DFT results

Calculations on GaAl3Sb3As (Pm) with r²SCAN yield a volumetric mass density of 4.437 g cm⁻³, an average nearest-neighbor distance ⟨dNN⟩ of 2.571 angstrom, a length of lattice vector a of 7.025 angstrom, a b-axis length of 4.263 angstrom, a lattice parameter c of 7.384 angstrom and a β (conventional cell) of 90.01 degrees. With GGA-PBEsol, we obtain for Al3Zn (P6_3/mmc, hexagonal) a volumetric mass density of 3.799 g cm⁻³, an average nearest-neighbor distance ⟨dNN⟩ of 2.777 angstrom, a length of lattice vector a of 5.565 angstrom, a lattice parameter c of 4.769 angstrom, an avg. distance from Al to its 12 NNs of 2.829 angstrom and an avg. distance from Zn to its 12 NNs of 2.828 angstrom. Calculations on In5GaBAlP8 (Pm, monoclinic) with GGA-PBEsol yield a volumetric mass density of 4.369 g cm⁻³, an average nearest-neighbor distance ⟨dNN⟩ of 2.330 angstrom, a length of lattice vector a of 7.929 angstrom, a b-axis length of 3.954 angstrom, a lattice parameter c of 11.27 angstrom and a β (conventional cell) of 90.40 degrees. Calculations on ordered Na0.75Li1.25O (P-43m, cubic) with GGA-PBEsol yield a volumetric mass density of 2.203 g cm⁻³, an average nearest-neighbor distance ⟨dNN⟩ of 2.135 angstrom, a length of lattice vector a of 5.019 angstrom, an avg. distance from Li to its 4 NNs of 2.151 angstrom and an avg. distance from Na to its 4 NNs of 2.215 angstrom. Calculations on Zr3C2N (Immm, orthorhombic) with GGA-PBE yield a volumetric mass density of 6.758 g cm⁻³, an average nearest-neighbor distance ⟨dNN⟩ of 2.330 angstrom, a length of lattice vector a of 3.308 angstrom, a b-axis length of 4.666 angstrom, a lattice parameter c of 9.925 angstrom and an avg. distance from N to its 6 NNs of 2.341 angstrom. With GGA-PBE, we obtain for TaNb (Pm-3m) a volumetric mass density of 12.50 g cm⁻³, an average nearest-neighbor distance ⟨dNN⟩ of 2.869 angstrom, an avg. distance from Nb to its 8 NNs of 2.869 angstrom and an avg. distance from Ta to its 8 NNs of 2.869 angstrom. Calculations on LiSi2N3 (Cmc2_1, orthorhombic) with GGA-PBEsol yield a volumetric mass density of 2.989 g cm⁻³, an average nearest-neighbor distance ⟨dNN⟩ of 1.773 angstrom, a length of lattice vector a of 9.230 angstrom, a b-axis length of 5.293 angstrom, a lattice parameter c of 4.782 angstrom and an avg. distance from Li to its 5 NNs of 2.253 angstrom. Experiment gives LiSi2N3 (Cmc21) a = 9.213, b = 5.298, c = 4.78 Å (293 K, powder XRD, on the paper's own axes). With GGA-PBE, we obtain for Cr3Fe (Fm-3m, cubic) (remark: not the ground state) a volumetric mass density of 7.692 g cm⁻³, an average nearest-neighbor distance ⟨dNN⟩ of 2.458 angstrom, a length of lattice vector a of 5.677 angstrom, an avg. distance from Cr to its 8 NNs of 2.458 angstrom and an avg. distance from Fe to its 8 NNs of 2.458 angstrom. Calculations on Mg2Cd2ZnHg3Te8 (Cm, monoclinic) with r²SCAN yield a volumetric mass density of 5.976 g cm⁻³, an average nearest-neighbor distance ⟨dNN⟩ of 2.768 angstrom, a length of lattice vector a of 12.93 angstrom, a b-axis length of 9.184 angstrom, a lattice parameter c of 9.178 angstrom and a β (conventional cell) of 90.03 degrees. Calculations on Li4SrCaNb4O14 (Amm2, orthorhombic) with GGA-PBEsol yield a volumetric mass density of 4.510 g cm⁻³, an average nearest-neighbor distance ⟨dNN⟩ of 1.979 angstrom, a length of lattice vector a of 5.544 angstrom, a b-axis length of 17.99 angstrom, a lattice parameter c of 5.546 angstrom and an avg. distance from Sr to its 12 NNs of 2.743 angstrom. With GGA-PBE, we obtain for LiSr2Ca2GaAs4 (Cm) a volumetric mass density of 3.972 g cm⁻³, an average nearest-neighbor distance ⟨dNN⟩ of 2.736 angstrom, a length of lattice vector a of 16.34 angstrom, a b-axis length of 4.337 angstrom, a lattice parameter c of 7.455 angstrom and a β (conventional cell) of 90.56 degrees. Calculations on BiSb5Te5Se (P3m1) with PBE+D3(BJ) yield a volumetric mass density of 6.910 g cm⁻³, an average nearest-neighbor distance ⟨dNN⟩ of 3.012 angstrom, a length of lattice vector a of 4.283 angstrom, a lattice parameter c of 23.21 angstrom, an avg. distance from Bi to its 3 NNs of 2.980 angstrom and an avg. distance from Sb to its 3 NNs of 2.998 angstrom. With GGA-PBE, we obtain for RbNa3H4 (Pm-3m) a volumetric mass density of 1.802 g cm⁻³, an average nearest-neighbor distance ⟨dNN⟩ of 2.633 angstrom, a length of lattice vector a of 5.266 angstrom, an avg. distance from Na to its 6 NNs of 2.633 angstrom and an avg. distance from Rb to its 6 NNs of 2.633 angstrom. Calculations on NaLi2N3C3O3 (Cm, monoclinic) with GGA-PBE yield a volumetric mass density of 1.789 g cm⁻³, an average nearest-neighbor distance ⟨dNN⟩ of 1.458 angstrom, a length of lattice vector a of 6.050 angstrom, a b-axis length of 10.22 angstrom, a lattice parameter c of 5.141 angstrom and a β (conventional cell) of 108.0 degrees. With GGA-PBE, we obtain for hcp K a volumetric mass density of 0.899 g cm⁻³. Experiment gives K (bcc, Im-3m) a density of 0.859 g/cm³ (273 K, given as specific gravity). Calculations on YInSiGeO7 (P1) with GGA-PBE yield a volumetric mass density of 4.705 g cm⁻³, an average nearest-neighbor distance ⟨dNN⟩ of 1.788 angstrom, a length of lattice vector a of 4.865 angstrom, a b-axis length of 5.620 angstrom, a lattice parameter c of 5.688 angstrom and an avg. distance from Si to its 4 NNs of 1.654 angstrom.